Within DFT-HSE06, BiInSe3 in R3m is found to have a calculated least direct gap of 1.27 eV and a calculated band gap with spin-orbit coupling of 0.65 eV. Experiment gives BiInSe3 (alloy, R-3m) a band gap of 0.85 eV (film, optical).
CaY2Te4 in P2/m was studied in DFT-HSE06, where its calculated least direct gap equals 1.29 eV and its calculated band gap with spin-orbit coupling equals 0.98 eV.